Calculated properties

* silver gallium disulfide (P2/m): DFT-r2SCAN ΔHf -0.49 eV per atom [measured: AgGaS2 (I-42d): formation enthalpy -302.8 kJ/mol, or -0.7846 eV/atom (298 K, EMF)]
* Cu1 F8 Ta1 (P1̄): r2SCAN+rVV10 ΔHf -2.75 eV per atom
* C1 Mn2 Mo1 (C2/c): DFT-r2SCAN ΔHf 0.01 eV per atom
* Ag1 Cd1 Ga1 Te3 (Cm): r2SCAN+rVV10 ΔHf -0.35 eV per atom
* Bi1 In1 Se5 W1 (P3): r2SCAN+rVV10 ΔHf -0.53 eV per atom
* Mo1 O7 Sc1 V1 (R3m): r2SCAN+rVV10 ΔHf -2.67 eV per atom
* O7 W2 Y2 (C2/m): r2SCAN+U ΔHf -2.94 eV per atom
* Hf2 N1 P1 Se1 (R3m): r2SCAN+rVV10 ΔHf -1.51 eV per atom
* Ba1 Bi4 Lu2 O18 Sr4 (P2₁): r2SCANh ΔHf -2.25 eV per atom
* B3 Bi1 Sc4 (C2/m): DFT-r2SCAN ΔHf -0.65 eV per atom
* Au2 O3 S1 Se3 (P1): r2SCAN+rVV10 ΔHf -0.56 eV per atom
* B1 Ni7 (C2/m): DFT-r2SCAN ΔHf -0.09 eV per atom
* Ag1 F6 Fe1 Rb1 (Imma): DFT-r2SCAN ΔHf -2.30 eV per atom
* FeAl3O6 (P-6m2): r2SCAN+rVV10 ΔHf -2.79 eV per atom
* NiAs-type titanium monoarsenide (P6₃/mmc): r2SCAN+rVV10 ΔHf -1.07 eV per atom
* tetragonal NiZn: r2SCAN+rVV10 ΔHf -0.26 eV per atom
* VZnC (P-1): DFT-r2SCAN ΔHf -0.32 eV per atom
* Mn1 Ru2 Sn1 (Fm3̄m): DFT-r2SCAN ΔHf -0.22 eV per atom
* marcasite-type iron diselenide (Pnnm): DFT-r2SCAN ΔHf -0.30 eV per atom [measured: formation enthalpy -109 kJ/mol (give or take 0.052, at 298 K)]
* ZrTa2O7 (C2/c): r2SCAN+rVV10 ΔHf -3.31 eV per atom
* Bi2O3 (I4/m), no spin: DFT-r2SCAN ΔHf -1.08 eV per atom [measured: Bi2O3 (P21/c): formation enthalpy -573.9 kJ/mol]
* I1 O6 Ru1 Sr2 (P4/nmm): DFT-r2SCAN ΔHf -1.59 eV per atom
* Al2 C1 (Pa3̄): DFT-r2SCAN ΔHf 0.49 eV per atom
* Ge2 K2 Li1 Rb1 Si2 (Pnma): DFT-r2SCAN ΔHf -0.24 eV per atom
* CaAl3P3 (P63mc): DFT-r2SCAN ΔHf -0.83 eV per atom
* Al2 Ir1 O6 (C2): DFT-r2SCAN ΔHf -2.07 eV per atom
* Cr3 Mn1 Sn1 V1 (P3m1): DFT-r2SCAN ΔHf -0.01 eV per atom
* CaSn(CO3)2 (P-1): DFT-r2SCAN ΔHf -1.90 eV per atom
* ordered Sn₀.₂₅Ge₀.₂₅Si₀.₅ (P3̄): DFT-r2SCAN ΔHf 0.07 eV per atom
* hexacelsian (barium aluminum silicate) (P3̄): r2SCAN+rVV10 ΔHf -3.30 eV per atom [measured: BaAl2Si2O8 (phase not stated): formation enthalpy -4222.1 kJ/mol (298 K)]
* Ir1 O6 W1 (R3̄): DFT-r2SCAN ΔHf -1.40 eV per atom
* MgMoO (P21/m): DFT-r2SCAN ΔHf -1.91 eV per atom